Computed values

| Formula | Space group | System | Theory | Computed E_gap [eV] | experiment |
|---|---|---|---|---|---|
| ScAlN₂ | P4/nmm, #129 | - | LMBJ | 1.23 | - |
| B₂AsN | P4̄m2, #115 | at 8 GPa | hybrid DFT (HSE06) | 0.86 | - |
| 1T-stannic selenide | P3̄m1, #164 | (0001) plane strained biaxially by +3%, remaining dimensions unchanged | GW (G₀W₀@HSE06) | 1.43 | unstrained SnSe2 (P-3m1): band gap = 1.2 eV (300 K, optical absorption) |
| Cs2AuCl | R-3m | - | hybrid DFT (HSE06) | 3.38 | - |